First-principles data

PET-OMAD-S (machine-learned potential) run on tetragonal NbTa [P4/nmm], under biaxial strain of -1% in the (001) plane finished: volume per atom = 17.5 Å^3/atom
PBEsol run on monoclinic SnSi₃Ge₄ [Cm], under biaxial strain of +0.75% in the (100) plane finished: volume per atom = 23.2 Å^3/atom
PBE run on LaTiO2Te [P4/mmm] finished: volume per atom = 18.9 Å^3/atom
PET-MAD-S 1.6 (machine-learned potential) run on AlSbP2Br2 [P2/m] finished: volume per atom = 24.1 Å^3/atom
r2SCAN run on monoclinic VMgAsO₆ [Cm], at a pressure of 1.5 GPa finished: volume per atom = 10.8 Å^3/atom
revPBE run on cubic Ni [Im3̄m] finished: volume per atom = 11.2 Å^3/atom; vs measured: Ni (Fm-3m): volume 10.94 Å³/atom (293 K, diffraction)
r2SCAN+rVV10 run on tetragonal GeSn₃O₄ [P4mm] finished: volume per atom = 16.3 Å^3/atom
MACE-MPA-0 (machine-learned potential) run on trigonal Ga₂NP [P3m1] finished: volume per atom = 16.1 Å^3/atom
LDA run on Ba2ScGaO4F2 [I4/mmm], +1% biaxial strain in the (110) plane finished: volume per atom = 13.2 Å^3/atom
MACE-MPA-0 (machine-learned potential) run on rhombohedral Mg₄PbSeTe₄ [R3m] finished: volume per atom = 35.3 Å^3/atom
r2SCAN run on cubic GaLaLi₂ [Fm3̄m] finished: volume per atom = 20.5 Å^3/atom
MACE-MPA-0 (machine-learned potential) run on monoclinic IrMoGe₂ [P2₁], under biaxial strain of -0.8% in the (001) plane finished: volume per atom = 15.1 Å^3/atom